Formula, Symmetry, System, Theory, Remark, Result, measured
Cd5S4Se, "I-4, no. 82", -, r2SCAN, -, lattice constant a 9.372 Å; lattice constant c 5.929 Å, -
hexagonal LiO, -, -, r2SCAN, -, lattice constant a 3.105 Å; lattice constant c 7.580 Å, "a = 3.142, c = 7.65 Å (experimental geometry quoted from Föppl)"
BaCuSnSb, "P21/m, no. 11", -, r2SCAN, -, lattice constant a 4.807 Å; lattice constant b 4.863 Å; lattice constant c 9.729 Å, -
P2S3, "Pmn21, no. 31", -, HSE06+D3, -, lattice constant a 10.58 Å; lattice constant b 5.321 Å; lattice constant c 4.555 Å, -
Cs2KRhCl6, Fm-3m, -, r2SCAN, -, lattice constant a 10.65 Å, -
Mg6Rh2Pd, "P-3m1, no. 164", "magnesium-site zinc (Zn(Mg)) (next to 3 Mg, 1 Pd and 3 Rh), 1 in 24", r2SCAN, -, lattice constant a 4.512 Å; lattice constant c 8.459 Å; mean distance from the doped site to its 7 nearest neighbours 2.643 Å; change in volume per atom -0.858 %, -
PtS, P42/mmc, "Sn substituting for Pt, 1 in 16", r2SCAN, -, lattice constant a 3.520 Å; lattice constant c 6.157 Å; mean distance from the doped site to its 4 nearest neighbours 2.606 Å; change in volume per atom 2.154 %, -
Ga7AlN5As3, "P3m1, no. 156", -, r2SCAN, -, lattice constant a 6.983 Å; lattice constant c 5.711 Å, -
γ-WO3, -, -, r2SCAN, -, lattice constant a 7.425 Å; lattice constant b 7.431 Å; lattice constant c 10.62 Å; β of the conventional cell 133.4 °, "a = 7.297, b = 7.528, c = 7.68 Å (monoclinic, powder, P21/n setting, XRD Rietveld refinement, on the paper's own axes)"
VFeIrRh, "I-4m2, no. 119", -, PBEsol, doubtful, lattice constant a 3.791 Å; lattice constant c 7.160 Å, -
VFe4Ga3, I4/mmm, "Zn substituting for Ga (site 2 of 2), 1 in 15", PBEsol, -, lattice constant a 4.013 Å; lattice constant c 11.34 Å; mean distance from the doped site to its 8 nearest neighbours 2.468 Å; change in volume per atom 0.015 %, -
Y2PtSi, -, "(001) film, about 7 Å thick (on the ordered crystal's own axes)", PBEsol, -, lattice constant a 4.181 Å; lattice constant b 5.708 Å; mean distance to the nearest neighbour 2.747 Å; height between the outermost atoms 5.847 Å, -
chalcopyrite CuGaSe2, "I-42d, no. 122", "gallium-site vanadium, 1 in 8", r2SCAN, -, lattice constant a 5.609 Å; lattice constant c 11.12 Å; mean distance from the doped site to its 4 nearest neighbours 2.443 Å; change in volume per atom 0.115 %, -
Ga4P3Sb, "Amm2, no. 38", "antimony-site bismuth (Bi(Sb)), 1 in 4", r2SCAN, -, lattice constant a 3.979 Å; lattice constant b 7.985 Å; lattice constant c 11.29 Å; mean distance from the doped site to its 4 nearest neighbours 2.606 Å; change in volume per atom 0.675 %, -
Sc2IrPtIn4, "Amm2, no. 38", -, r2SCAN, -, lattice constant a 8.502 Å; lattice constant b 3.804 Å; lattice constant c 10.20 Å, -
Zn2SeTe, "P3m1, no. 156", -, r2SCAN, -, lattice constant a 4.163 Å; lattice constant c 27.32 Å, -